Simulation summary

compound; space group; system; theory; remark; result; experiment
KLiHgTe2; I-4m2; -; DFT-HSE06; -; "computed Eg^dir 1.337 eV; hole effective mass (harmonic mean over directions) 0.297 m0"; -
monoclinic InMoO4F; C2/m, monoclinic; +1.5% uniaxial strain along [001]; DD-r2SCANH; -; computed Eg^dir 7.483 eV; -
trigonal ZrTiSnSe6; P3m1, trigonal; -; r2SCAN+D3(BJ); -; computed Eg^dir 0.447 eV; -
rock-salt BaO; Fm-3m; at 1 GPa; DFT-PBEsol; -; computed Eg^dir 1.784 eV; BaO (NaCl type, Fm-3m) at ambient pressure: smallest direct gap 3.98 eV (single crystal, 2 K, direct gap at X point)
tetradymite-type Sb2SeTe2; R-3m, rhombohedral; +2.25% shear strain between [1-100] and [0001]; HSE06+D3(BJ); doubtful: the gap is so narrow that the bands may be crossed or inverted; computed Eg^dir 0.051 eV; unstrained Sb2SeTe2 (R-3m): band gap 0.34 eV (296 K, optical transmission)
monoclinic Cs5H4F; C2/m, monoclinic; -; DFT (LDA); -; computed Eg^dir 2.419 eV; -
RbK2NaBr4; P2/m; on the lattice of RbK2NaI4; DFT-HSE06; -; computed Eg^dir 4.817 eV; -
tetragonal ordered Mg0.25Hg0.5Zn0.25Te; P-4m2, tetragonal; on the lattice of CdHg2ZnTe4; DFT-HSE06; -; computed Eg^dir 1.080 eV; -
CdSc2O4; P-42m; -; DFT-PBEsol; -; computed Eg^dir 2.825 eV; -
zinc-blende GaN; F-43m; -2.4% biaxial strain in the (001) plane, other dimensions held; SCAN; -; computed Eg^dir 2.534 eV; unstrained GaN (zincblende, F-43m): band gap 3.3 eV (0 K)
orthorhombic ordered In0.25Ga0.75N; Amm2, orthorhombic; -2% biaxial strain in the (001) plane; DD-r2SCANH; -; computed Eg^dir 2.111 eV; In0.25Ga0.75N (alloy, wurtzite, P63mc): band gap 2.71 eV (film, spectroscopic ellipsometry)
tetragonal GaB2N2P; I-4m2, tetragonal; -; DFT-r2SCAN; -; computed Eg^dir 1.198 eV; -
monoclinic Li2AcAlSe3S; Cm, monoclinic; -; SCAN0; -; computed Eg^dir 4.365 eV; -
tetragonal Li2BaTiO4; I-42m, tetragonal; +1.5% uniaxial strain along [001]; DFT-HSE06; -; computed Eg^dir 6.192 eV; -
tetragonal CuZnHgBS4; I-4, tetragonal; -; DFT-HSE06; -; computed Eg^dir 1.916 eV; -
rhombohedral germanium monotelluride; -; -0.8% biaxial strain in the (10-10) plane; DFT (LDA); -; computed Eg^dir 0.369 eV; -
trigonal Al2WO6; P-31m, trigonal; at 2.5 GPa; DFT (LDA); -; computed Eg^dir 2.844 eV; -
orthorhombic ordered Sn0.1Si0.9; Imm2, orthorhombic; -; DFT (LDA); doubtful: the gap is so narrow that the bands may be crossed or inverted; computed Eg^dir 0.179 eV; -
Cu2GeS3; Imm2; -2.25% uniaxial strain along [010], other dimensions held; DFT-HSE06; doubtful; computed Eg^dir 0.758 eV; unstrained Cu2GeS3 (Cc): band gap 1.65 eV (powder, 295 K, quantum-efficiency edge)
tetragonal NaZnAsO4 (sodium zinc arsenate); I-4, tetragonal; +2% uniaxial strain along [100], other dimensions held; DFT-PBEsol; -; computed Eg^dir 3.223 eV; -
cubic Ba2TiPtO6; Fm-3m, cubic; on the lattice of Ba2ZrPtO6; DFT-HSE06; -; computed Eg^dir 2.204 eV; -
monoclinic CsBeBrCl2; Cc, monoclinic; -; r2SCANh; -; computed Eg^dir 6.531 eV; -
trigonal Mg2Zn4SeTe5; P3m1, trigonal; on the lattice of Cd2Zn4SeTe5; DFT-HSE06; -; computed Eg^dir 1.664 eV; -
rhombohedral ordered Mg0.4Cd0.6Se; R3m, rhombohedral; -; B1WC; -; computed Eg^dir 1.975 eV; -
rhombohedral Mg2YNbO6; R3, rhombohedral; on the lattice of Mg2ScNbO6; r2SCAN50; -; computed Eg^dir 8.948 eV; -
rock-salt magnesium sulphide; Fm-3m, cubic; -; DD-RSH-CAM; -; computed Eg^dir 5.237 eV; -
tetragonal Zr2Pt2GaSb; I-42d, tetragonal; +0.8% uniaxial strain along [110]; DD-PBE0; -; computed Eg^dir 1.275 eV; -
trigonal In6N5P; P31m, trigonal; -; r2SCAN0; -; computed Eg^dir 1.437 eV; -
orthorhombic BeHgZnS3; Imm2, orthorhombic; -0.75% biaxial strain in the (100) plane; ωB97X; -; computed Eg^dir 7.185 eV; -
rhombohedral AlBN2; R3m, rhombohedral; +2.25% shear strain between [1-100] and [0001]; evGW0@r2SCAN; -; computed Eg^dir 5.461 eV; -
SnPtS2Se2; P-3m1; +2% biaxial strain in the (0001) plane, other dimensions held; HISS; -; computed Eg^dir 1.845 eV; -
rhombohedral BiAlO3; R3c; +2.25% shear strain between [1-100] and [11-20]; MN12-L; -; computed Eg^dir 3.473 eV; -